First-principles data

Q: What does PBE+D3(BJ) give for α-vanadia (remark: doubtful)?
A: The lattice constant c is 4.404 Å.
When it is measured, a = 3.571, b = 11.544, c = 4.383 Å (diffraction, on the paper's own axes).

Q: What does DFT-r2SCAN give for TlSe-type InGaSe2 (space group I4/mcm) (-1.5% biaxial strain in the (100) plane)?
A: The lattice constant c is 6.236 Å, the density is 5.552 g/cm³, the mean distance to the nearest neighbour is 2.599 Å, the shortest distance from Se to its first shell of neighbours is 2.426 Å, the longest distance from Se to its first shell of neighbours is 2.426 Å and the strain normal to the (100) plane is 1.201 %.
Measurements on unstrained InGaSe2 (I4/mcm) find a = 8.051, c = 6.317 Å (X-ray diffraction).

Q: What does DFT-PBE give for CdZnSeTe (space group P3m1) (-1.5% (10-10) biaxial strain)?
A: The lattice constant c is 7.043 Å, the density is 5.511 g/cm³, the mean distance to the nearest neighbour is 2.565 Å, the shortest distance from Te to its first shell of neighbours is 2.656 Å, the longest distance from Te to its first shell of neighbours is 2.823 Å and the strain normal to the (10-10) plane is 1.348 %.

Task: estimate the DFT-PBE result for Ru2Co3Cu5 (space group P-6m2) (+1% (10-10) biaxial strain).
Answer: lattice constant c 20.91 Å, density 9.402 g/cm³, mean distance to the nearest neighbour 2.565 Å, shortest distance from Cu to its first shell of neighbours 2.576 Å, longest distance from Cu to its first shell of neighbours 2.631 Å and strain normal to the (10-10) plane -0.818 %

Task: estimate the DFT-PBEsol result for Ge6O (space group P-31m) (under an applied pressure of 5 GPa) (remark: doubtful).
Answer: lattice constant c 4.682 Å

Task: estimate the DFT-PBEsol result for Ge5SiN8 (space group I-4) (-1.5% (100) biaxial strain).
Answer: lattice constant c 6.615 Å, density 5.493 g/cm³, mean distance to the nearest neighbour 1.801 Å, shortest distance from Ge to its first shell of neighbours 1.826 Å, longest distance from Ge to its first shell of neighbours 1.859 Å and strain normal to the (100) plane 1.766 %

Q: What does DFT-PBEsol give for MgZn4S4Se (space group R3m) (+0.75% biaxial strain in the (10-10) plane)?
A: The lattice constant c is 47.89 Å, the density is 3.962 g/cm³, the mean distance to the nearest neighbour is 2.350 Å, the shortest distance from Se to its first shell of neighbours is 2.410 Å, the longest distance from Se to its first shell of neighbours is 2.447 Å and the strain normal to the (10-10) plane is -0.640 %.

Task: estimate the r²SCAN+D3(BJ) result for GeGa2Te4 (space group R-3m) (under an applied pressure of 4.5 GPa) (remark: doubtful: two programs disagree under rev-vdW-DF2).
Answer: lattice constant c 39.87 Å

Q: What does DFT-PBEsol give for rubidium tetrachloroplatinate(II) (space group P4/mmm) (+3% [110] uniaxial strain)?
A: The lattice constant c is 4.361 Å, the density is 3.714 g/cm³, the mean distance to the nearest neighbour is 2.599 Å, the shortest distance from Cl to its first shell of neighbours is 2.306 Å and the longest distance from Cl to its first shell of neighbours is 2.306 Å.

Task: estimate the DFT-PBEsol result for Sr2BiTaO6 (space group Amm2) (under an applied pressure of 3 GPa) (remark: doubtful).
Answer: lattice constant c 6.218 Å and longest distance from Bi to its first shell of neighbours 2.315 Å

Q: What does DFT-PBEsol give for Cu2AgAl2 (space group R-3m) (remark: doubtful)?
A: The lattice constant c is 31.50 Å.

Task: estimate the DFT-r2SCAN result for zirconium monosulfide (space group P4/nmm) (+2% (100) biaxial strain).
Answer: lattice constant c 5.667 Å, density 5.579 g/cm³, mean distance to the nearest neighbour 2.624 Å, shortest distance from Zr to its first shell of neighbours 2.624 Å, longest distance from Zr to its first shell of neighbours 2.965 Å and strain normal to the (100) plane -2.042 %
Experiment gives unstrained ZrS (P4/nmm) a = 3.55, c = 6.31 Å (diffraction).

Q: What does DFT-PBEsol give for barium ferroniobate (space group P4/mmm) (+1% [100] uniaxial strain) (remark: not the ground state)?
A: The lattice constant c is 8.169 Å, the density is 6.593 g/cm³, the mean distance to the nearest neighbour is 2.133 Å, the shortest distance from Nb to its first shell of neighbours is 1.958 Å, the longest distance from Nb to its first shell of neighbours is 2.013 Å and the mean transverse strain is -0.303 %.

Q: What does DFT-PBEsol give for lutetium orthoniobate (space group P-4m2) (under an applied pressure of 10 GPa) (remark: doubtful)?
A: The lattice constant c is 5.117 Å.

Task: estimate the DFT-PBEsol result for Sr2ZrTiO6 (space group I4/m) (-1.5% (110) biaxial strain).
Answer: lattice constant c 7.963 Å, density 5.451 g/cm³, mean distance to the nearest neighbour 2.080 Å, shortest distance from O to its first shell of neighbours 1.931 Å, longest distance from O to its first shell of neighbours 2.090 Å and strain normal to the (110) plane 0.959 %

Task: estimate the DFT-PBEsol result for shandite-type Ni3Pb2Se2 (space group R-3m) (+0.75% biaxial strain in the (10-10) plane).
Answer: lattice constant c 14.34 Å, density 9.680 g/cm³, mean distance to the nearest neighbour 2.439 Å, shortest distance from Ni to its first shell of neighbours 2.285 Å, longest distance from Ni to its first shell of neighbours 2.287 Å and strain normal to the (10-10) plane -0.833 %
Experiment gives unstrained Ni3Pb2Se2 (R-3m) a = 5.617, c = 14.286 Å (diffraction).

Q: What does DFT-PBEsol give for MgCd2ZnO4 (space group P3m1) (+2.4% biaxial strain in the (10-10) plane)?
A: The lattice constant c is 11.47 Å, the density is 5.537 g/cm³, the mean distance to the nearest neighbour is 2.053 Å, the shortest distance from Mg to its first shell of neighbours is 1.987 Å, the longest distance from Mg to its first shell of neighbours is 2.046 Å and the strain normal to the (10-10) plane is -3.044 %.

Task: estimate the DFT-PBEsol result for HfTiAg (space group I4mm) (-1% (100) biaxial strain).
Answer: lattice constant c 11.47 Å, density 10.28 g/cm³, mean distance to the nearest neighbour 2.833 Å, shortest distance from Ag to its first shell of neighbours 2.806 Å, longest distance from Ag to its first shell of neighbours 3.099 Å and strain normal to the (100) plane 0.949 %

Q: What does DFT-PBE give for GaScAl2O6 (space group R3) (+1.6% (11-20) biaxial strain)?
A: The lattice constant c is 13.72 Å, the density is 4.365 g/cm³, the mean distance to the nearest neighbour is 1.932 Å, the shortest distance from O to its first shell of neighbours is 1.891 Å, the longest distance from O to its first shell of neighbours is 2.225 Å and the strain normal to the (11-20) plane is -1.200 %.

Q: What does DFT-PBEsol give for HgZnSiSe2S2 (space group P-4) (-3% (110) biaxial strain)?
A: The lattice constant c is 10.99 Å, the density is 5.629 g/cm³, the mean distance to the nearest neighbour is 2.280 Å, the shortest distance from Se to its first shell of neighbours is 2.280 Å, the longest distance from Se to its first shell of neighbours is 2.617 Å and the strain normal to the (110) plane is 1.590 %.